First-principles data

tetragonal AgCuZr$_2$ (space group P4mm, No. 99), lattice parameters set to Ti$_2$AgCu values | TM | calculated energy band gap: 0.0 eV
rhombohedral BaNiZn$_2$ (space group R$\bar{3}$m, No. 166) | r2SCAN+rVV10+SOC | calculated energy band gap: 0.0 eV
γ-CdH$_2$O$_2$, (001) in-plane biaxial strain of +2% | GW (G0W0@PBEsol) | calculated energy band gap: 3.3 eV [experimental value: CdH2O2 (P-3m1): band gap 4.45 eV (nanostructure, 40 nm, optical absorption)]
monoclinic AsGa$_2$N (space group Cm, No. 8) | HSE | calculated energy band gap: 1.3 eV
cubic Co$_2$LiSn (space group Fm$\bar{3}$m, No. 225), lattice parameters set to Co$_2$FeSn values | r²SCAN | calculated energy band gap: 0.0 eV
tetragonal Li$_5$PSe (space group P4/mmm, No. 123), lattice parameters set to Li$_5$PS values | DFT-LDA | calculated energy band gap: 1.3 eV
K3Ta2NbO9 (space group Cmmm) | r2SCANh | calculated energy band gap: 3.1 eV
tetragonal GaNiTi (space group I4mm, No. 107) | DFT-LDA | calculated energy band gap: 0.0 eV
trigonal CuLaMgP$_2$ (space group P3m1, No. 156), (11$\bar{2}$0)-plane biaxial strain: -2.4%, cell clamped out of plane | HSE | calculated energy band gap: 1.1 eV
orthorhombic Ag$_3$Al$_2$GaLi$_3$Sc$_3$ (space group Imm2, No. 44), (001) in-plane biaxial strain of +0.5% | r²SCAN | calculated energy band gap: 0.0 eV
rhombohedral BiLaSSr (space group R3m, No. 160) | HSE | calculated energy band gap: 0.4 eV
defect chalcopyrite cadmium thioaluminate | LAK | calculated energy band gap: 4.0 eV [experimental value: band gap 3.82 eV (single crystal, 295 K, transmittance and reflectance)]
tetragonal MgO$_2$Zn (space group P4/nmm, No. 129), (001) in-plane biaxial strain of -3% | GGA-PBEsol | calculated energy band gap: 1.9 eV [experimental value: MgO2Zn (alloy, P63mc): band gap 4.5 eV (film)]
orthorhombic CdMg$_3$O$_4$ (space group Imm2, No. 44), lattice parameters set to Mg$_3$ZnO$_4$ values | RS-DDH | calculated energy band gap: 4.7 eV
tetragonal Al$_4$Ir$_3$Pt (space group P4/mmm, No. 123) | HSE | calculated energy band gap: 0.0 eV
Al2Ga2P2AsSb (space group Pmm2) | HISS | calculated energy band gap: 1.5 eV
monoclinic Br$_5$ClPb$_2$Sr (space group Cm, No. 8), lattice parameters set to CaPb$_2$Br$_5$Cl values | HSE | calculated energy band gap: 4.3 eV
wurtzite AlN (space group P63mc), +2% uniaxial strain along [0001] | HSE | calculated energy band gap: 5.6 eV [experimental value: unstrained AlN (P63mc): band gap 6.1 eV (direct)]
L12 CrNi$_3$ (space group Pm$\bar{3}$m, No. 221), -2% axial strain in the [001] direction | PBEsol+DMFT | calculated energy band gap: 0.0 eV
cubic BiNa$_3$S$_4$ (space group I$\bar{4}$3m, No. 217), lattice parameters set to Na$_3$SbS$_4$ values | HSE | calculated energy band gap: 2.0 eV
tetragonal Hf$_5$NbPd$_2$ (space group I4/mmm, No. 139) | HSE12 (remark: doubtful: it relaxed to a cell whose proportions differ from the given one's by over 8%) | calculated energy band gap: 0.0 eV
WNi3Cd2 (space group P4/mmm) | WC+SOC | calculated energy band gap: 0.0 eV
triclinic Mo$_8$NbW (space group P$\bar{1}$, No. 2) | HSE | calculated energy band gap: 0.0 eV
trigonal BaIrO$_6$Si (space group P312, No. 149), +1% axial strain in the [11$\bar{2}$0] direction | vdW-DF-C09 | calculated energy band gap: 0.0 eV